First-principles data

Calculations on Ga₆Ra₅O₁₄ in Cmc2₁ with HSE06 yield a computed direct band gap of 4.15 eV, a ρ of 6.90 g/cc and an energy above the lowest-energy combination of other phases of 66 meV per atom.

With HSE06, we obtain for alpha-Cd₃TeO₆ a computed direct band gap of 2.44 eV, a ρ of 7.41 g/cc and an energy above the lowest-energy combination of other phases of 26 meV per atom.

With HSE06, we obtain for BaGa2O3S in Imm2 a computed direct band gap of 4.36 eV, a ρ of 4.82 g/cc and an energy above the lowest-energy combination of other phases of 7 meV per atom.

With HSE06, we obtain for stibnite Sb₂S₃ a computed direct band gap of 1.95 eV. In the lab, Sb2S3 (Pnma) shows a smallest direct gap of 1.72 eV (single crystal, optical absorption).

With HSE06, we obtain for CaP2 in I4122 a computed direct band gap of 0.98 eV.

Calculations on CdCu₂Cl₄ in I4̄2m with HSE06 yield a computed direct band gap of 2.54 eV, a ρ of 3.65 g/cc and an energy above the lowest-energy combination of other phases of 21 meV per atom.

Calculations on AlScAg₂O₄ in P3̄m1 with HSE06 yield a computed direct band gap of 3.96 eV, a ρ of 5.87 g/cc and an energy above the lowest-energy combination of other phases of 68 meV per atom.

With HSE06, we obtain for Cu₂GeTeS₂ in Imm2 a computed direct band gap of 1.27 eV.

Calculations on Sb₂OSe₂ in C2/m with HSE06+D3 yield a computed direct band gap of 1.31 eV, a computed band gap in the presence of spin-orbit coupling of 1.19 eV, a ρ of 6.26 g/cc and an energy above the lowest-energy combination of other phases of 8 meV per atom.

Calculations on Zn₂TeSe in R3m with HSE06 yield a computed direct band gap of 1.51 eV. As measured, ZnSe0.5Te0.5 (alloy, F-43m) has a band gap of 2.3 eV.

Calculations on WCa₃O₆ in R3̄ with HSE06 yield a computed direct band gap of 4.96 eV, a ρ of 4.78 g/cc and an energy above the lowest-energy combination of other phases of -69 meV per atom.

Calculations on Zr₃Pb₄TeO₁₃ in R3m with HSE06 yield a computed direct band gap of 3.37 eV and a computed band gap in the presence of spin-orbit coupling of 2.46 eV.

With HSE06, we obtain for Na₂RbAsO₄ in I4̄2m a computed direct band gap of 5.55 eV.

With HSE06+D3, we obtain for IOF₃ in P2₁2₁2₁ a computed direct band gap of 5.05 eV, a ρ of 4.19 g/cc and an energy above the lowest-energy combination of other phases of 4 meV per atom.

Calculations on Zn₂GeSiN₄ in Pmn2₁ with HSE06 yield a computed direct band gap of 3.51 eV and a computed band gap in the presence of spin-orbit coupling of 3.48 eV.

Calculations on SrZrGe2O7 in C2 with HSE06 yield a computed direct band gap of 5.81 eV and a computed band gap in the presence of spin-orbit coupling of 5.81 eV.

With HSE06, we obtain for SnMgCu₂Se₄ in I4̄ a computed direct band gap of 1.10 eV, a computed band gap in the presence of spin-orbit coupling of 1.03 eV, a ρ of 5.01 g/cc and an energy above the lowest-energy combination of other phases of -2 meV per atom. Measurements on SnMgCu2Se4 (tetragonal, I-42m) find a density of 5.188 g/cm³ (polycrystal, directly measured).

With HSE06, we obtain for Au₂BaS₂ in I4₁/amd a computed direct band gap of 2.56 eV and a computed band gap in the presence of spin-orbit coupling of 2.46 eV. As measured, it has an optical gap of 2.49 eV (at an unstated temperature).

Calculations on Ru₂Cd₃O₉ in P1̄ with HSE06 yield a computed direct band gap of 1.65 eV and a computed band gap in the presence of spin-orbit coupling of 1.62 eV.

With HSE06, we obtain for CaFeTeO6 in C2 a computed direct band gap of 2.20 eV.

With HSE06, we obtain for Mg₄TeSe₃ in Pmn2₁ a computed direct band gap of 3.44 eV.

With HSE06, we obtain for stannite Cu2HgSiTe4 in I-42m a computed direct band gap of 0.88 eV, a ρ of 6.38 g/cc and an energy above the lowest-energy combination of other phases of -19 meV per atom. In the lab, it shows a density of 6.5416 g/cm³ (tetragonal, calculated from X-ray cell).

Calculations on Ca2FeNbO6 in P21/c with HSE06 yield a computed direct band gap of 3.59 eV.

Calculations on bismuthinite (Bi2S3) in Pnma with HSE06 yield a computed direct band gap of 2.00 eV. As measured, Bi2S3 (Pnma) has a smallest direct gap of 1.7 eV (electrodeposited film).

Calculations on In₅La₃O₁₂ in Ia3̄d with HSE06 yield a computed direct band gap of 3.71 eV, a computed band gap in the presence of spin-orbit coupling of 3.70 eV, a ρ of 6.61 g/cc and an energy above the lowest-energy combination of other phases of 27 meV per atom.

With HSE06, we obtain for Ba3NiO4 in R-3c a computed direct band gap of 3.62 eV.

With PBE0, we obtain for Ba₃BP₃O₁₂ in Ibca a computed direct band gap of 7.64 eV, a computed band gap in the presence of spin-orbit coupling of 7.63 eV, a ρ of 4.12 g/cc and an energy above the lowest-energy combination of other phases of 3 meV per atom. Experimentally, it has a density of 4.17 g/cm³ (orthorhombic, calculated from X-ray cell).

Calculations on W₂InAgO₈ in P2/c with HSE06 yield a computed direct band gap of 3.93 eV, a computed band gap in the presence of spin-orbit coupling of 3.77 eV, a ρ of 7.79 g/cc and an energy above the lowest-energy combination of other phases of 7 meV per atom. Experiment gives W2InAgO8 (P2/c) a band gap of 3.12 eV (nanostructure, UV-vis diffuse reflectance).

With HSE06, we obtain for Ag₃Te₂ in C2/m a computed direct band gap of 0.51 eV, a ρ of 7.28 g/cc and an energy above the lowest-energy combination of other phases of 8 meV per atom.

With HSE06, we obtain for thortveitite-type Sc₂Si₂O₇ a computed direct band gap of 6.58 eV.

Calculations on Hf₂Ba₃O₇ in I4/mmm with r2SCAN+rVV10 yield a computed direct band gap of 4.21 eV.

Calculations on InCuTeS in I2₁2₁2₁ with HSE06 yield a computed direct band gap of 0.79 eV.